Simulation summary

compound	space group	case	method	remark	result	lab value
perovskite-phase PbTiO₃	-	epitaxial (001) film, -2% in-plane biaxial strain, P4mm symmetry, axes apc ≤ bpc	GGA-PBEsol	not checked against measurements	a 3.911 angstrom; b-axis lattice constant 3.911 angstrom; cell parameter along the c axis 4.112 angstrom; formula-unit volume 62.90 Å3; average bond angle at the anions bridging octahedra 168.0 °	-
ScPdZn	Cmcm	b > c > a	r²SCAN	-	a 4.282 angstrom; b lattice parameter 9.109 angstrom; unit-cell edge length c 5.245 angstrom	a = 4.295, b = 9.077, c = 5.279 Å (single crystal, single-crystal X-ray diffraction, on the paper's own axes)